Crystal  Symmetry  System  Theory  Remark  Result  experiment
NiPdCoSi$_{6}$(100) surface  Imm2, #44  3.8 Å thin film  r²SCAN  -  work function 4.6 eV  -
CuTi$_{2}$  I4/mmm, #139  Mo replacing Ti, 1 out of 18  r²SCAN  -  lattice constant a 2.918 Å; lattice constant c 10.70 Å; mean distance from the doped site to its 12 nearest neighbours 2.799 Å; change in volume per atom -0.386 %  -
Al$_{2}$NiLi(110) surface  Fm-3m, #225  4.2 Å thin film  GGA-PBEsol  -  computed band gap 0.0 eV  -
Hf$_{2}$CN  P4/mmm, #123  -  GGA-PBE  -  transverse speed of sound in a polycrystal 3.801 km/s; elastic Debye temperature 543.2 K  -
Ni$_{2}$PtCoSi$_{4}$  Pm, #6  Ga replacing Si (site 2 of 4), 6.25% Ga substitution  r²SCAN  -  lattice constant a 5.209 Å; lattice constant b 3.347 Å; lattice constant c 5.824 Å; mean distance from the doped site to its 8 nearest neighbours 2.510 Å; change in volume per atom 0.604 %  -
ordered AlP$_{0.8}$As$_{0.2}$(100) surface  Imm2, #44  5.8 Å thin film  GGA-PBEsol  -  ionization energy 5.5 eV  -
Cr$_{2}$WTiC$_{2}$(110) surface  P4mm, #99  6.4 Å thin film  GGA-PBEsol  doubtful  mean distance to the nearest neighbour 1.974 Å; distance between the film's outermost nuclei 4.568 Å; shortest distance between two atoms 1.901 Å  -
niobium diselenide (NbSe$_{2}$)  P6$_{3}$/mmc, #194  isolated sheet, 2-layer-thick film  LDA  -  work function 5.8 eV  NbSe2 (P63/mmc): work function 5.9 eV